Q: What does PBE+D3(BJ) give for As substituting for Se (site 2 of 3) in SnSSe (P3m1) (1 in 12) (remark: doubtful: the moment doesn't fit the electron count, so bands are partly filled on this k-mesh)?
A: The net spin magnetic moment per cell is 0.779 μB and the largest local spin magnetic moment μ_spin is 0.139 μB.

Task: estimate the GGA-PBEsol result for Mg3CdMn2O6 (Cm).
Answer: magnetic moment per atom 0.83 μB per atom

Q: What does GGA-PBE give for a film with its surfaces parallel to the (001) planes of tungsten disilicide (ca. 12 Å thick, outermost silicon exchanged for arsenic)?
A: The workfunction is 4.91 eV.

Q: What does SevenNet-0 (machine-learned potential) give for the (11-20) surface of AlB2 (P6/mmm) (6.0 Å film)?
A: The γ_surf is 1.42 J/m^2.

Q: What does WC+SOC give for CsScBr2Cl (P4/mmm)?
A: The near-Fermi-level density of states (DOS, window half-width ≈ 0.4 eV) is 0.524 states/eV per atom.

Q: What does GGA-PBE give for the (001) surface of AuCu5 (P2/m) (12.8 Å film)?
A: The workfunction is 4.76 eV.

Task: estimate the GGA-PBEsol result for tungsten digermanide (110) (I4/mmm) (t_film = 11.7 Å).
Answer: γ_surf 1.96 J/m^2

Task: estimate the GGA-PBE result for wurtzite zinc sulfide (P63mc).
Answer: a-axis lattice constant 3.845 Å, lattice constant c 6.306 Å, density 4.008 g/cm3, mean distance to the closest neighbouring atom 2.357 Å and min. internuclear distance 2.357 Å
In experiments on ZnS (P63mc), a = 3.814, c = 6.258 Å (hexagonal) and the density is 4.09 g/cm³ (wurtzite 2H, X-ray density).

Q: What does DFT-LDA give for SnSiO4 (Cmmm)?
A: The bulk elastic modulus is 248 GPa.

Q: What does HSE give for TlSbTe2 (R-3m)?
A: The calculated energy gap is 0.40 eV.

Q: What does r²SCAN give for a film with its surfaces parallel to the (111) planes of TiCo3 (ca. 8 Å thick, outermost cobalt exchanged for rhodium)?
A: The calculated energy gap is 0.00 eV.

Task: estimate the r²SCAN result for fluorite cadmium fluoride (Fm-3m).
Answer: Voigt–Reuss–Hill shear modulus 34.66 GPa, VRH Young's modulus 94.34 GPa, elastic stiffness coefficient c11 190.9 GPa, elastic stiffness coefficient c12 74.12 GPa, elastic stiffness coefficient c44 24.10 GPa and Poisson's ratio (Hill) 0.361
When it is measured, the shear modulus is 33.01 GPa (fluorite, 295 K, Hill average of single-crystal constants, ultrasonic pulse), the C11 is 182.7 GPa, the C12 is 66.7 GPa, the C44 is 21.75 GPa (fluorite, single crystal, 300 K, ultrasonic) and the Poisson's ratio is 0.358 (fluorite, 295 K, Hill average of single-crystal constants, ultrasonic pulse).

Q: What does PET-MAD-S 1.6+D3(BJ) (machine-learned potential) give for Rb4B4Se5S7 (P1)?
A: The isotropic aggregate VS is 1.710 km s⁻¹ and the Debye temperature derived from elastic moduli is 197.4 K.

Q: What does r²SCAN+rVV10 give for MnBi2Te4 (R-3m) (remark: not the ground state)?
A: The largest local spin magnetic moment μ_spin is 4.425 μB.
As measured, it has an ordered moment of 4.04 μB (for Mn, 10 K, neutron powder diffraction).

Q: What does PET-OMAD-S (machine-learned potential) give for a neutral Nb vacancy (V_Nb) (site 3 of 3) in TaNb3S8 (P2/m) (24-atom cell, chemical potentials of the pure elements) (remark: doubtful: it includes the strain energy of another functional's geometry)?
A: The E_form is 4.97 eV.

Task: estimate the GGA-PBEsol result for O substituting for N (next to 6 W) in Ta2W2CN3 (P3m1) (1 in 12).
Answer: near-Fermi-level density of states (DOS, window half-width ≈ 0.4 eV) 0.269 states/eV per atom